## TiNb₂CN₂ (I4mm)
GGA-PBE results
unit-cell parameter a: 3.111 angstrom
cell parameter along the c axis: 13.16 angstrom
density: 7.136 g/cm³
mean distance to the closest neighbouring atom: 2.154 angstrom
shortest bond length from C to its first coordination sphere: 2.073 angstrom
longest C–neighbour distance in the first coordination sphere: 2.200 angstrom

## TiRuPb (P-62m), at 2 GPa
PET-OMat-S (machine-learned potential) results
V/N: 19 Å³/atom

## SnTiO₂Se (Pmm2)
GGA-PBE results
hole eff. mass (directional harmonic avg.): 0.349 m0

## rock-salt AlAs (Fm-3m)
GGA-PBEsol results
V/N: 18 Å³/atom
experiment: AlAs (F-43m): volume 22.67 Å³/atom (diffraction)

## LiMg₁₄BiO₁₆ (P4/mmm), -1% biaxial strain in the (001) plane
PET-OMat-S (machine-learned potential) results
strain-induced change in total energy: 1.817 meV/atom
average in-plane normal stress (+ tensile, − compressive): -2.911 GPa

## CoNi₃Si₈ (R3̄m), +1.12% shear strain between [1-100] and [11-20]
GGA-PBE results
mean density of states in a window of roughly ±0.4 eV centred on EF: 0.233 states/eV per atom
strain-induced change in total energy: 0.354 meV/atom
shear component of the stress tensor: 0.795 GPa

## Fe₃CoPt₈ (P2/m)
GGA-PBEsol results
remark: not the ground state; doubtful: it includes the strain energy of another functional's geometry
ΔEf: -0.2 eV atom⁻¹

## Ga₂TeSe (P3m1)
r²SCAN results
hole eff. mass (directional harmonic avg.): 0.252 m0

## TiVO₄ (Cmmm), +2.4% biaxial strain in the (100) plane
GGA-PBEsol results
unit-cell parameter a: 6.384 angstrom
unit cell dimension b: 6.658 angstrom
cell parameter along the c axis: 2.946 angstrom
density: 4.318 g/cm³
mean distance to the closest neighbouring atom: 1.937 angstrom
shortest bond length from V to its first coordination sphere: 1.929 angstrom

## TiWO5 (Pmn21), +2% uniaxial strain along [010], other dimensions held
GGA-PBE results
strain-induced change in total energy: 2.159 meV/atom
applied uniaxial stress (σ > 0 for tension): 2.336 GPa

## cubic perovskite SrTiO₃, +1% biaxial strain in the (001) plane
rigid-ion Morse (force field) results
strain-induced change in total energy: 1.869 meV/atom
average in-plane normal stress (+ tensile, − compressive): 2.443 GPa

## InGaAs₂ (Aem2), -1% uniaxial strain along [001]
r²SCAN results
calculated min. direct gap: 0.407 eV
experiment: unstrained Ga0.5In0.5As (alloy, F-43m): band gap 0.75 eV